HSE06 hybrid DFT predicts that Lu2CoCuO6 (R-3, no. 148) has a maximum local spin moment of 0.967 Bohr magnetons. In experiments on UCu2Si2 (I4/mmm), the band gap is 0 eV (a metal, no gap). r2SCAN meta-GGA predicts that UCu2Si2 (P4/nmm, no. 129) has a theoretical band-gap energy of 0.0 eV. rVV10 predicts that carbon diselenide (CSe2) (Pa-3, no. 205) has a total energy with respect to the Pnma structure of 6.23 meV atom⁻¹. r2SCAN meta-GGA predicts that Ag2CuAsSe4 (Aem2, no. 39) (remark: doubtful: it includes the strain energy of another functional's geometry) has a relative energy vs. I-4 ordering of 58.78 meV atom⁻¹. AK13 gives SbAlBr6 (C2/m, no. 12) a theoretical min. direct gap of 3.474 eV. SevenNet-l3i5 (machine-learned potential) predicts that Ni3PtCu3 (R3m, no. 160) has a lowest zone-center optical phonon frequency (negative if imaginary) of 42.88 cm^-1. HSE06+D3(BJ) predicts that MoNbS4 (Pmmn, no. 59) has a volume of 17 Å³/atom. rVV10 gives C4H4N6S5 (P21/c, no. 14) a formation enthalpy of 0.1 eV per atom. r2SCAN+rVV10 predicts that Sc3NiGa3Ge2 (P-62m, no. 189) has a density of electronic states g(E) within roughly 0.2 eV on either side of the Fermi level of 0.489 states/eV per atom. HSE06+D3(BJ) gives C17H10FN3O2 (P-1, no. 2) (at p = 1.5 GPa) a theoretical min. direct gap of 3.126 eV. HSE06 hybrid DFT predicts that Ag2CdGeSeTe3 (P1) (remark: doubtful: a label or description may not fit the structure that was computed) has a theoretical band-gap energy of 0.6 eV. PET-OMat-S (machine-learned potential) predicts that Fe2CoNiB4 (Pm, no. 6) (ordered Pm structure) has a volume of 8 Å³/atom.